r²SCAN predicts that chalcopyrite CdGeAs₂ (+1.5% axial strain in the [110] direction) has a volume of 25 Å³ per atom.
N12 predicts that rutile VO₂ has a volume of 10 Å³ per atom. When it is measured, the volume is 9.77 Å³/atom (diffraction).
PET-MAD-S 1.6 (machine-learned potential) gives Sc₂S₃ (C2/m) a volume of 21 Å³ per atom.
HSE06 predicts that Cu₂Y₂Zn₂As₃P (Cm) (+1% (001) biaxial strain) has a volume of 19 Å³ per atom.
PET-OMat-S+D3(BJ) (machine-learned potential) predicts that ordered Mg₀.₅Zn₀.₅Te (P-4m2) has a volume of 31 Å³ per atom.
LDA predicts that Pt₃Mo (Pmmn) has a volume of 15 Å³ per atom.
r2SCAN+SOC predicts that Cu₃W (P6₃/mmc) has a volume of 13 Å³ per atom.
PBEsol predicts that CuBiSeO (P4/nmm) (+1.5% (001) biaxial strain) has a volume of 17 Å³ per atom.
r2SCAN+D3(BJ) gives GaTe (R3m) a volume of 30 Å³ per atom. When GaTe (C2/m) is measured, the volume is 29.94 Å³/atom (diffraction).
MACE-MPA-0 (machine-learned potential) gives W3C2 (R-3c) a volume of 12 Å³ per atom.
PBEsol predicts that KLiMgTe2 (P3m1) has a volume of 31 Å³ per atom.
B3LYP predicts that Y4Al3GaO12 (P-1) has a volume of 11 Å³ per atom.
PBEsol gives Pt₃Cs₂Se₄ (Fmmm) a volume of 29 Å³ per atom.
HSEsol gives Ir₅Re (Cmmm) (-1.5% (001) biaxial strain) a volume of 14 Å³ per atom.
PBEsol gives MgZnO2 (P-3m1) (at 10 GPa) a volume of 9 Å³ per atom.
r²SCAN gives Pt2NiAl3 (R3m) a volume of 16 Å³ per atom.